Computed values

[LDA] bcc Ta: elastic modulus C44 = 80.20 GPa, Poisson's ratio from the Hill-averaged bulk and shear moduli = 0.347, longitudinal wave speed cL in a polycrystal = 4.315 km s⁻¹, transverse sound velocity vt of the polycrystalline aggregate = 2.087 km s⁻¹, Debye temperature from elastic constants = 270.0 K [experimental value: C44 82.5 GPa (single crystal), Poisson's ratio 0.35 (bcc, soft annealed), longitudinal speed of sound 4.16 km/s (polycrystal), transverse speed of sound 2036 m/s (293 K), Debye temperature 245 K (bcc, 298 K)]
[LDA] Li2ClI (Amm2), on the lattice of In2ClI: electron effective mass m* = 0.38 m₀
[GGA-PBEsol] Ge2SiN4 (R3m), +4.5% biaxial strain in the (11-20) plane: strain energy = 66.63 meV per atom, average in-plane normal stress (+ tensile, − compressive) = 23.36 GPa
[PW91] HfOs (Pm-3m): DOS within ~0.2 eV of EF = 0.147 states/eV per atom